When bulk Ag2SnSe3 (phase not stated) is measured, the band gap is 0.81 eV (293 K, photoelectric measurements). According to DFT-HSE06, a (010)-oriented surface of silver tin selenide (Ag<sub>2</sub>SnSe<sub>3</sub>) in Cmc2<sub>1</sub> (7.3 Å thin film) has a theoretical E<sub>g</sub> of 1.6 eV.
According to TASK, cesium cadmium vanadium chloride (CsCdVCl<sub>6</sub>) in P312 (remark: doubtful: the run may have ended in a false, metastable or unconverged electronic or spin state) has a theoretical widest DOS gap near the Fermi level E<sub>F</sub> of 2.159 eV and a theoretical E<sub>LUMO</sub> − E<sub>HOMO</sub> of 0.000 eV.
According to DFT-HSE06, Ag substituting for Cu in TiNb3Co7Cu in R3m (1 in 4) has a substitutional energy of 1.3 eV.
According to DFT-HSE06, the (001) surface of Ba3Sr in Cmcm (10.3 Å film) has a DOS near E<sub>F</sub> (about ±0.2 eV) of 0.998 states/eV per atom.
In the lab, LaN (Fm-3m) shows a = 5.3 Å (NaCl type) and a density of 6.73 g/cm³ (cubic, 298 K). At the DFT-r2SCAN level, rocksalt LaN shows a lattice constant a of 5.305 Å, a mass per unit volume of 6.802 g/cc, a mean nearest-neighbor separation of 2.653 Å and a mean La–neighbor distance (6 nearest neighbors) of 2.653 Å.
According to DFT-r2SCAN, intermetallic Ag<sub>3</sub>GaAl<sub>2</sub> in Pmmn (remark: doubtful) has a DOS near E<sub>F</sub> (about ±0.4 eV) of 0.213 states/eV per atom.
At the DFT-HSE06 level, a (10-10)-oriented surface of lanthanum gallium antimonide (La<sub>6</sub>GaSb<sub>2</sub>) in P-62m (7.4 Å thin film) shows a DOS near E<sub>F</sub> (about ±0.2 eV) of 1.464 states/eV per atom.
At the DFT-r2SCAN level, a neutral In vacancy (site 2 of 4) in CuIn5Se8 in C2 (28-atom cell, from the pure elements) (remark: doubtful: it includes the strain energy of another functional's geometry) shows a defect formation enthalpy ΔH<sub>f</sub> of 3.5 eV.
At the DFT-PBEsol level, a (110)-oriented intermetallic Ti<sub>2</sub>CrCo surface in P4/mmm (8.4 Å thin film) shows a workfunction of 4.4 eV.
Experimentally, CsLa2CuSe4 (Cmcm) has a = 4.313, b = 14.959, c = 14.798 Å (diffraction, on the paper's own axes). At the DFT-r2SCAN level, cesium lanthanum copper selenide (CsLa<sub>2</sub>CuSe<sub>4</sub>) in Cmcm shows a lattice constant a of 4.335 Å, a b-axis lattice constant of 15.17 Å and a cell length c of 14.85 Å.
At the r²SCAN+rVV10 level, Cd substituting for Ti in tetragonal SrTiO3 in I4/mcm (1 in 8) shows a substitutional energy of 10.8 eV.
According to DFT-r2SCAN, a neutral Mo monovacancy (VMo) in tantalum molybdenum silicide (TaMo<sub>4</sub>Si<sub>3</sub>) in C2/c (periodic cell with 32 atoms) has a mean radial displacement of the defect's first coordination shell (positive outward) of -0.026 Å and a maximum host-atom displacement Δr<sub>max</sub> of 0.166 Å.
At the DFT-PBEsol level, a (001)-oriented surface of ruthenium arsenide (RuAs<sub>3</sub>) in P-1 (11.6 Å thin film) shows a workfunction of 4.8 eV.
According to DFT (LDA), Hg2MnTcF12 in C2/m (remark: doubtful: it includes the strain energy of another functional's geometry) has a ΔH<sub>mix</sub> relative to HgTcF<sub>6</sub> (C2/m) and HgMnF<sub>6</sub> (C2/m) of 4.049 meV per atom.
At the r²SCANh level, a neutral Sn monovacancy (VSn) in potassium calcium tin oxide (K<sub>2</sub>CaSnO<sub>4</sub>) in P2/m (periodic cell with 32 atoms) shows a theoretical widest DOS gap near the Fermi level E<sub>F</sub> of 2.169 eV, a theoretical E<sub>LUMO</sub> − E<sub>HOMO</sub> of 0.503 eV, a total magnetization of the cell of 4 Bohr magnetons and a largest on-site spin moment of 0.885 Bohr magnetons.
At the HISS level, a (100)-oriented surface of magnesium cadmium sulfide (MgCdS<sub>2</sub>) in P-4m2 (14.2 Å thin film) shows a theoretical direct band gap of 3.577 eV.